DFT results

Task: estimate the r2SCAN result for Ag3Sn (space group I4/mmm).
Answer: calculated bandgap 0.00 eV
Measurements on Ag3Sn (Pmmn) find a band gap of 0 eV (a metal, no gap).

Task: estimate the GW (G₀W₀@HSE06) result for PbSeS (space group P2/m, No. 10) (1 + 1 superlattice).
Answer: calculated bandgap 1.07 eV

Q: What does LDA give for Y2CuAgO4 (space group P-3m1, No. 164) (2 + 2 superlattice)?
A: The calculated bandgap is 2.10 eV.

Task: estimate the HSE06 result for Zr2Si (space group P4/nmm, No. 129).
Answer: calculated bandgap 0.00 eV
Measurements on Zr2Si (tetragonal, I4/mcm) find a band gap of 0 eV (metallic, no gap).

Task: estimate the r2SCAN+D3(BJ) result for PNBrCl (space group Cm) (1 + 1 superlattice).
Answer: calculated bandgap 4.15 eV

Task: estimate the r2SCAN result for δ-Pd2Al3.
Answer: calculated bandgap 0.00 eV

Task: estimate the DD-RSH-CAM result for Zn4S2SeTe (space group I-4).
Answer: calculated bandgap 2.81 eV

Q: What does PBEsol+DMFT give for NbC (space group P-6m2, No. 187)?
A: The calculated bandgap is 0.00 eV.
Measurements on NbC (Fm-3m) find a band gap of 0 eV (a metal, no gap).

Q: What does SOGGA give for TiRhCu2Ni2 (space group Imm2, No. 44) (1 + 1 superlattice)?
A: The calculated bandgap is 0.00 eV.

Task: estimate the HISS result for TaMo2 (space group Fd-3m, No. 227).
Answer: calculated bandgap 0.00 eV

Task: estimate the LDA result for TiNbCo2Cu2 (space group P-3m1, No. 164).
Answer: calculated bandgap 0.00 eV

Task: estimate the PBEsol result for MgZnPN3 (space group Cm, No. 8) (1 + 1 superlattice).
Answer: calculated bandgap 2.83 eV

Task: estimate the DD-PBE0+SOC result for ordered Cd0.5Hg0.5CN2 (space group R-3m, No. 166) (2 + 2 superlattice).
Answer: calculated bandgap 2.65 eV

Task: estimate the rVV10 result for a two-dimensional crystal of InSb2Se (two layers, parallel, Sb over Se).
Answer: calculated bandgap 0.00 eV

Task: estimate the HSE06 result for TiCu5 (space group Cmmm, No. 65).
Answer: calculated bandgap 0.00 eV

Q: What does vdW-DF-cx give for K2TaNbO6 (space group R3m) (1 + 1 superlattice)?
A: The calculated bandgap is 2.25 eV.
Experimentally, KTa0.5Nb0.5O3 (alloy) has a band gap of 3.6 eV.

Task: estimate the r2SCAN result for Ta2Nb2C3 (space group R3m, No. 160) (4 + 4 superlattice).
Answer: calculated bandgap 0.00 eV

Task: estimate the r2SCAN result for TaWRu4In2 (space group R-3m, No. 166) (1 + 1 superlattice).
Answer: calculated bandgap 0.00 eV

Q: What does HSE06 give for Ta3W3Au2 (space group R-3, No. 148) (2 + 2 superlattice)?
A: The calculated bandgap is 0.00 eV.

Task: estimate the MGGAC result for ordered Mo0.5W0.5N (space group P-6m2, No. 187) (2 + 2 superlattice).
Answer: calculated bandgap 0.00 eV

Task: estimate the PBEsol result for Cs2LuScTe4 (space group R-3m) (2 + 2 superlattice).
Answer: calculated bandgap 0.81 eV

Q: What does LDA give for BaS3 (space group Aea2, No. 41)?
A: The calculated bandgap is 1.00 eV.
In the lab, BaS3 (P-421m) shows a band gap of 2.51 eV (nanostructure, diffuse reflectance).

Q: What does LDA give for Zr2TiSnS2Se6 (space group Cm, No. 8) (2 + 2 superlattice)?
A: The calculated bandgap is 0.00 eV.

Task: estimate the rVV10 result for a two-dimensional crystal of SiS2.
Answer: calculated bandgap 1.37 eV

Q: What does WC give for A15 Mo3Pt (space group Pm-3n, No. 223)?
A: The calculated bandgap is 0.00 eV.
Experiment gives it a band gap of 0 eV (A15, a metal, no gap).

Task: estimate the LDA result for BaCa2SnO (space group P4/mmm, No. 123).
Answer: calculated bandgap 0.00 eV

Task: estimate the HSE06+D3 result for a two-dimensional crystal of GaTeSiAs (two layers, parallel, Te over Si).
Answer: calculated bandgap 1.41 eV

Task: estimate the HSE06 result for CoAuCuIn (space group P4_2/mmc, No. 131) (remark: not the ground state; doubtful).
Answer: calculated bandgap 0.00 eV

Task: estimate the r2SCAN result for ordered MgAgAs0.5P0.5 (space group P4mm, No. 99) (3 + 3 superlattice).
Answer: calculated bandgap 0.00 eV

Task: estimate the DSH result for GaPO4 (space group I-4, No. 82).
Answer: calculated bandgap 9.84 eV
Measurements on GaPO4 (P3121) find a band gap of 7.1 eV.

Task: estimate the vdW-DF-cx result for Co2Cu2NiAg (space group Amm2, No. 38) (1 + 1 superlattice).
Answer: calculated bandgap 0.00 eV

Task: estimate the rVV10 result for a sheet of SnHgSe2.
Answer: calculated bandgap 0.34 eV